DFT results

bcc Rb by MACE-MPA-0 (machine-learned potential) → atomic volume 88.4 Å3/atom; vs expt.: volume = 88.23 Å³/atom (77 K, diffraction)
tetragonal Cu4MnSe4 (No. 121) by DFT (PBEsol) → atomic volume 18.6 Å3/atom
trigonal AlBP2 (No. 156) by MS1 → atomic volume 16.0 Å3/atom
tetragonal CaNiGe (No. 129) by DFT-LDA → atomic volume 18.0 Å3/atom